First-principles data

BiNbCl8 [C2/m] was studied in PET-OMat-S+D3(BJ) (machine-learned potential), where its formation energy per atom equals -1.32 eV/atom. Within HSE06@PBE, Tl2Y2S3O [Pm] ((001) in-plane biaxial strain of +2%, no out-of-plane cell relaxation) is found to have a calculated direct gap Eg,dir of 2.516 eV. Within LDA, Mo2CoAl [F-43m] is found to have a calculated E_gap of 0.00 eV. Within mBJ, ScInO3 [R32] ((0001) in-plane biaxial strain of +3%, no out-of-plane cell relaxation) is found to have a CBM effective mass of 0.47 m₀. Within PET-OMat-S (machine-learned potential), K2PdF4 [I4/mmm] (biaxially strained by -2% in the (001) plane) is found to have an E_strained − E_unstrained of 3.745 meV per atom and a mean biaxial stress (tension positive) of -1.730 GPa. Within HSE06@PBE, SiSn [I2_12_12_1] is found to have a calculated direct gap Eg,dir of 0.740 eV. GeO2 [R32] was studied in PBE (remark: without LO-TO splitting), where its highest phonon wavenumber at q = 0 (without LO–TO splitting) equals 926 1/cm. Experimentally, GeO2 (rutile, P42/mnm) has a highest zone-centre phonon of 870 cm⁻¹ (single crystal, B2g, Raman). GeSi2O6 [C2] (biaxially strained by +0.5% in the (001) plane) was studied in r2SCAN, where its mean atomic volume equals 13.1 Å3/atom. Within r2SCAN, Sr6Co2Rh3O15 [R32] is found to have a maximum site-projected spin moment of 0.800 μ_B. Within LDA, spinel CdCr2S4 [Fd-3m] (spins ferromagnetic) is found to have a maximum site-projected spin moment of 2.797 μ_B. In the lab, CdCr2S4 (normal cubic spinel, Fd-3m) shows an ordered moment of 3 μB (single crystal, for Cr, 2 K, SQUID magnetometry). Within PBEsol, a sheet of MoTaS2Te2 is found to have a WF of 4.49 eV. Within r2SCAN, Sn4Si3C [P3m1] is found to have a mean atomic volume of 24.7 Å3/atom. TaIrSi2 [Pmc2_1] was studied in PBEsol, where its density of electronic states g(E) within roughly 0.2 eV on either side of the Fermi level equals 0.321 states/eV per atom. InGa5PAs5 [Cm] was studied in r2SCAN (remark: doubtful: it includes the strain energy of another functional's geometry), where its formation energy per atom equals -0.42 eV/atom. Within PBEsol, ScGaAl2S6 [R3] is found to have a calculated direct gap Eg,dir of 1.573 eV. Mg6WSeO12 [R-3] was studied in PET-OMAD-S (machine-learned potential), where its Hill shear modulus equals 75.23 GPa, its modulus of elasticity (Hill average) equals 191.4 GPa, its C11 equals 246.4 GPa, its C12 equals 86.14 GPa, its C13 equals 91.92 GPa and its C33 equals 226.5 GPa. Within HSE06@PBE, LaYAl2O6 [I-42m] (external pressure of 3 GPa) is found to have a calculated E_gap of 5.47 eV. ZrNb6N7 [R-3m] was studied in PBEsol, where its formation energy per atom equals -1.32 eV/atom. AuAlI4 [R-3m] (external pressure of 0.5 GPa) was studied in PBE+D3(BJ), where its mean atomic volume equals 30.4 Å3/atom. A 2D sheet of InSbS3 was studied in PBE (remark: doubtful), where its E_vac − E_VBM equals 6.28 eV. ScY2AlO6 [R3] was studied in PBE, where its CBM effective mass equals 2.08 m₀. Within MACE-MPA-0 (machine-learned potential), LiC [P-6m2] (remark: doubtful: it relaxed to a cell whose proportions differ from the given one's by over 8%) is found to have a total energy with respect to the Immm structure of 1619 meV per atom. Within PBE, SrHfO3 [Imma] is found to have a D_calc of 7.428 g/cm³, a mean nearest-neighbour distance of 2.184 Å, a lattice parameter a of 5.846 Å, a cell length b of 8.209 Å, a lattice constant c of 5.853 Å and a shortest Hf nearest-neighbor distance of 2.097 Å. Experiment gives SrHfO3 (orthorhombic perovskite, Pnma) a density of 7.6 g/cm³. PtCoNi6 [P4/mmm] was studied in SevenNet-l3i5 (machine-learned potential), where its Hill shear modulus equals 81.67 GPa, its modulus of elasticity (Hill average) equals 219.4 GPa, its C11 equals 302.7 GPa, its C12 equals 195.6 GPa, its C13 equals 199.5 GPa and its C33 equals 301.2 GPa.